| Compound | Space group | System | Method | Remark | Result | experiment |
|---|---|---|---|---|---|---|
| YSc2AlN4 | Fmmm, no. 69 | - | WC | doubtful: it includes the strain energy of another functional's geometry | energy relative to the Pmm2 ordering 1.785 meV per atom | - |
| Ta3S4 | C2/m, no. 12 | uniaxially strained by -2% along [100] | PET-OMat-S (machine-learned potential) | - | atomic volume 17.4 Å³ per atom | - |
| B2PN | - | sheet, -3% biaxial strain in its plane | MACE-MPA-0 (machine-learned potential) | doubtful: it relaxed to a cell whose proportions differ from the given one's by over 8% | lowest optical phonon frequency at Γ (imaginary shown as negative) -146.9 cm^-1 | - |
| Y4MgZnTe8 | F-43m | at 0.5 GPa | PBE | - | atomic volume 34.3 Å³ per atom | - |
| CdSn2ZnO4 | Imm2, no. 44 | pressurized to 1.5 GPa | r2SCAN+D3(BJ) | - | lattice parameter along the a axis 5.411 Å; b-axis lattice constant 5.585 Å; unit-cell parameter c 8.342 Å; D_calc 6.314 g/cm³; ⟨d_NN⟩ 2.083 Å; shortest Zn nearest-neighbour distance 2.014 Å | - |
| Ta2O5 | Cmmm | -1% biaxial strain in the (001) plane | mBJ | doubtful | electron effective mass 0.53 m_0 | - |
| Pb2HfTiO6 | P4/mmm, no. 123 | - | LDA | - | atomic volume 12.7 Å³ per atom | - |
| ordered Sn0.25Ge0.375Si0.375 | Cm, no. 8 | +2.4% [100] uniaxial strain, lateral dimensions fixed | LDA | - | near-Fermi-level density of states (DOS, window half-width ≈ 0.4 eV) 0.064 states/eV per atom | - |
| argutite (GeO2) | - | (001) in-plane biaxial strain of +1.5% | PBEsol+D3(BJ) | - | E(ε) − E(0) 4.705 meV per atom; avg. in-plane stress (+ = tension) 5.534 GPa | - |
| beta-GaSe | P63/mmc, no. 194 | - | HSE06@PBE | - | calculated energy band gap 1.60 eV | band gap 1.94 eV (photoconductivity onset) |
| tetragonal PbVO3 | - | +2.25% (001) biaxial strain, out-of-plane dimension fixed | PBE | - | maximum local spin moment 0.949 Bohr magnetons | - |
| Ru5Rh3 | Im-3m, no. 229 | - | WC | doubtful | near-Fermi-level density of states (DOS, window half-width ≈ 0.2 eV) 1.996 states/eV per atom | - |
| Rb2KInF6 | Fm-3m, no. 225 | (001) in-plane biaxial strain of +1.2% | r2SCAN | - | D_calc 3.758 g/cm³; ⟨d_NN⟩ 2.353 Å; shortest In nearest-neighbour distance 2.071 Å; maximum first-shell bond length around indium 2.087 Å; out-of-plane strain normal to (001) -0.368 % | - |
| MnNbSe4 | P-6m2, no. 187 | - | PBE | - | near-Fermi-level density of states (DOS, window half-width ≈ 0.2 eV) 0.684 states/eV per atom; degree of spin polarisation around E_F -6.48 %; maximum local spin moment 3.300 Bohr magnetons | - |
| LiGa2 | P6/mmm, no. 191 | - | PBEsol | - | atomic volume 16.3 Å³ per atom | - |
| CsKNO8Br | I-4m2, no. 119 | - | SevenNet-0 (machine-learned potential) | - | atomic volume 18.0 Å³ per atom | - |
| ordered Sn0.5Si0.5O2 | P21, no. 4 | +4.5% [010] uniaxial strain, lateral dimensions fixed | PBE | - | electron effective mass 0.61 m_0 | - |
| W2MoO9 | Cmmm, no. 65 | +1.5% [001] uniaxial strain, lateral dimensions fixed | PBEsol | - | calculated energy band gap 0.21 eV | - |
| ThSbSe | P4/nmm | - | r2SCAN | - | formation energy from the elements -1.46 eV per atom | - |
| Bi2ZrWO8 | C2 | +1.2% biaxial strain in the (010) plane | PBE | - | calculated energy band gap 2.14 eV | - |
| CdHgSbCl | P3m1 | at 0.5 GPa | PBE | - | near-Fermi-level density of states (DOS, window half-width ≈ 0.2 eV) 0.223 states/eV per atom | - |
| Cs2TiF6 | P-3m1 | +2.4% uniaxial strain along [1-100] | LDA | - | calculated minimum direct energy gap 4.996 eV | - |
| HfZrTiSe6 | - | sheet | LDA | doubtful: the gap is so narrow that the bands may be crossed or inverted | calculated energy band gap 0.09 eV | - |
| RhNiAl2 | P4/mmm, no. 123 | uniaxially strained by +1.2% along [001] | MACE-MPA-0 (machine-learned potential) | - | atomic volume 12.9 Å³ per atom | - |